First-principles data

## Cu3CdO4 [Pm-3n]
r2SCAN+U results
cell volume per atom: 11 Å^3/atom

## Mg₂CrBi [#63]
r2SCAN+rVV10 results
cell volume per atom: 22 Å^3/atom

## Li2CuFeRh4O9 [R3m]
r2SCAN+U results
cell volume per atom: 10 Å^3/atom

## Ni₂Pd₂Pt [#139]
DFT-r2SCAN results
cell volume per atom: 13 Å^3/atom

## lithium pertechnetate (LiTcO₄) [#2]
DFT-r2SCAN results
cell volume per atom: 14 Å^3/atom

## YFeInGaN₄ [#160]
DFT-r2SCAN results
cell volume per atom: 13 Å^3/atom

## Ti₄CO₂ [#12]
r2SCAN+rVV10 results
cell volume per atom: 11 Å^3/atom

## Y6Fe2Ga [Immm]
DFT-r2SCAN results
cell volume per atom: 26 Å^3/atom

## Ba₂ZrO₃ [#71]
DFT-r2SCAN results
cell volume per atom: 19 Å^3/atom

## La₂NiO₅ [#14]
r2SCAN+U results
cell volume per atom: 13 Å^3/atom

## Ru₃Rh [#194]
DFT-PBEsol results
cell volume per atom: 13 Å^3/atom

## TiW [#221]
DFT-r2SCAN results
cell volume per atom: 16 Å^3/atom

## Ti₂CrMn₂C₂ [#139]
DFT-PBEsol results
cell volume per atom: 11 Å^3/atom

## Mn₅AgGe₄ [#57]
DFT-r2SCAN results
cell volume per atom: 15 Å^3/atom

## DyMnSi [#63]
DFT-r2SCAN results
cell volume per atom: 20 Å^3/atom

## GeV2Se5 [P-1]
r2SCAN+rVV10 results
cell volume per atom: 22 Å^3/atom

## cubic sodium selenoantimonate [#217]
r2SCAN+rVV10 results
cell volume per atom: 26 Å^3/atom
expt.: volume = 26.38 Å³/atom (diffraction)

## SmPtGeBr₇ [#2]
r2SCAN+rVV10 results
cell volume per atom: 32 Å^3/atom

## Sc₇Ni₃P₃S₅ [#160]
DFT-r2SCAN results
cell volume per atom: 17 Å^3/atom

## Cu₄AuPO₄ [#2]
r2SCAN+rVV10 results
cell volume per atom: 12 Å^3/atom

## molybdenum oxytrichloride (MoOCl₃) [#113]
DFT-HSE06 results
cell volume per atom: 28 Å^3/atom

## LaTmMn₂C₂ [#115]
DFT-r2SCAN results
cell volume per atom: 17 Å^3/atom

## MgTa [#11]
DFT-r2SCAN results
cell volume per atom: 21 Å^3/atom

## NiHfSe₄ [#11]
r2SCAN+rVV10 results
cell volume per atom: 22 Å^3/atom